{"compound": "SrIrGe2", "space_group": "R-3m", "method": "LDA", "formation energy per atom [eV per atom]": -0.6}
{"compound": "AlCuNb", "space_group": "P6_3/mmc, #194", "method": "MACE-MPA-0 (machine-learned potential)", "formation energy per atom [eV per atom]": -0.2}
{"compound": "InNiPdSc", "space_group": "F-43m, #216", "method": "PBEsol", "electrical resistivity at 300 K [micro-ohm cm]": 18}
{"compound": "In2Au", "space_group": "C2/c, #15", "method": "PBEsol", "calculated density [g/cm^3]": 10.90, "nearest-neighbor distance averaged over all atoms [Å]": 2.891, "unit-cell edge length a [Å]": 8.783, "cell parameter along the b axis [Å]": 6.788, "lattice parameter c [Å]": 5.649, "β (conventional cell) [degrees]": 129.5, "experiment": "In2Au (Fm-3m): density = 10.3 g/cm³"}
{"compound": "Cd2Zn3SSe4", "space_group": "R3m", "system": "-3% biaxial strain in the (11-20) plane", "method": "r2SCAN", "min. optical phonon freq. at Γ (imag. as negative) [cm^-1]": 25.41}
{"compound": "MoCr2Nb2Ta", "space_group": "Cmmm, #65", "method": "r2SCAN", "mean atomic volume [Å^3/atom]": 15}
{"compound": "Nb4Ta3", "space_group": "I4/mmm, #139", "system": "-1.5% isotropic strain within the (110) plane", "method": "r2SCAN", "DOS near EF (about ±0.2 eV) [states/eV per atom]": 1.406, "E_strain [meV atom⁻¹]": 6.533, "average in-plane normal stress (+ tensile, − compressive) [GPa]": -3.697}
{"compound": "molybdenum digermanide", "space_group": "Fddd, #70", "method": "HSE06", "mean atomic volume [Å^3/atom]": 15, "experiment": "MoGe2 (Pnma): volume = 15.65 Å³/atom (diffraction)"}
{"compound": "SnHgAg2Se4", "space_group": "I-42m, #121", "method": "SG4", "formation energy per atom [eV per atom]": -0.2}
{"compound": "Al4N3As", "space_group": "Cm, #8", "method": "LDA", "DOS near EF (about ±0.2 eV) [states/eV per atom]": 0.053}
{"compound": "stannite BeCu2SnSe4", "space_group": "I-42m", "method": "PET-OMat-S (machine-learned potential)", "min. optical phonon freq. at Γ (imag. as negative) [cm^-1]": 64.87}
{"compound": "Sc4TiO8", "space_group": "C2/m", "system": "-0.75% biaxial strain in the (010) plane", "method": "r2SCAN", "calculated minimum vertical band gap [eV]": 3.374}